First-principles data

Crystal	Space group	System	Theory	Result	observed
Al4PAs2Sb	R3m	-	HSE12s	computed VBM–CBM gap 1.00 eV	-
ZnP2	P63/mmc	-	optB88-vdW	computed VBM–CBM gap 0.00 eV	ZnP2 (P41212): band gap 2.21 eV (optical spectra)
Rb3YCl6	R-3	same cell size and shape as Rb3YBr6	AM05	computed lowest direct bandgap 5.087 eV	-
NaBaSF	P4/nmm	+3.6% strain applied along the [001] axis	LDA	computed lowest direct bandgap 2.923 eV	-
AgTlTe	P4/nmm	-	PET-OMat-S (machine-learned potential)	cell volume per atom 30.3 A^3/atom	AgTlTe (Pnma): volume 27.44 Å³/atom (diffraction)
Cs2CaI3Cl	Immm	-	GGA-PBEsol	electron effective mass m* 0.33 m_0	-
Ti2VSi3	Amm2	P = 8 GPa	mBEEF	cell volume per atom 13.2 A^3/atom	-
SrPbSb2O4Cl2	Amm2	-	MACE-MPA-0+D3(BJ) (machine-learned potential)	bulk modulus B0 53 GPa	-